First-principles data

Compound & Space group & Theory & Result & experimental value \\
\hline
trirutile ZnTa2O6 & - & SevenNet-0 (machine-learned potential) & elastic tensor component C44 69.85 GPa; Poisson's ratio (Hill) 0.320; aggregate compressional wave velocity VP 5.871 km s⁻¹; S-wave velocity of the polycrystalline material 3.023 km s⁻¹; Debye temperature from elastic wave velocities 442.0 K & - \\
AlB2-type ScB2 & P6/mmm & PBEsol & K0 201 GPa & bulk modulus = 196 GPa (powder, high-pressure X-ray diffraction) \\